ThSi (space group Cmcm) / DFT (r2SCAN) / volume per atom: 24 Å^3/atom; vs experimental value: ThSi (Pnma): volume = 24.08 Å³/atom (diffraction)
Be₂SiON₂ (space group I4̄m2) / DFT (r2SCAN) / calculated direct gap E_g^dir: 5.11 eV
Cu₂GeTe₂ (space group R3̄m) / rev-vdW-DF2 / enthalpy of formation: 0.0 eV/atom
AgPbI₃ (space group P2₁/m) / r2SCAN+rVV10 / crystallographic density D_x: 5.99 g/cm3 / ΔE vs. competing phases: 10 meV atom⁻¹ / E_coh per atom: 2.66 eV/atom
Ac₂PtSi (space group Fm3̄m) / DFT (r2SCAN) / volume per atom: 28 Å^3/atom
Ba₂NbMoO₆ (space group Fm3̄m) / hybrid DFT (HSE06) / calculated bandgap energy: 1.0 eV
MnNi₃Ge (space group P4/nmm) / DFT (PBE) / volume per atom: 13 Å^3/atom
NaOH (space group Pnma) / DFT (r2SCAN) / enthalpy of formation: -1.4 eV/atom; vs experimental value: NaOH (Cmcm): formation enthalpy = -425.61 kJ/mol (298.15 K)
Pt₄Zn₅Ga₃ (space group P4̄3m) / DFT (r2SCAN) / volume per atom: 17 Å^3/atom
BeFe₂Se₄ (space group I4̄) / r2SCAN+rVV10 / calculated direct gap E_g^dir: 0.98 eV
Cs₂CN₂ (space group C2/m) / DFT (r2SCAN) / enthalpy of formation: -0.6 eV/atom
RbKO (space group P-62m) / DFT (r2SCAN) / volume per atom: 21 Å^3/atom
chalcopyrite ZnSiP2 (space group I-42d) / LAK / crystallographic density D_x: 3.32 g/cm3 / ΔE vs. competing phases: -147 meV atom⁻¹; vs experimental value: density = 3.39 g/cm³ (X-ray)
(PH₃I₂)(PI₂Cl) (space group P1) / r2SCAN+D4 / volume per atom: 29 Å^3/atom
pyrophanite (MnTiO3) (space group R-3), transition: Néel / r2SCAN+U fit to orders / Curie–Weiss temperature Θ_CW from exchange parameters fitted to magnetic orderings: -126 K / width of the magnon spectrum from mapping the energies of magnetic orders onto a spin model: 11 meV / spin-wave velocity (total-energy mapping): 3.4 km s⁻¹; vs experimental value: Curie-Weiss temperature = -210 K (I, magnetic susceptibility), highest magnon energy = 10.7 meV (at 2 K, by inelastic neutron scattering)
KFe4S5 (space group C2/m) / DFT (r2SCAN) / enthalpy of formation: -0.8 eV/atom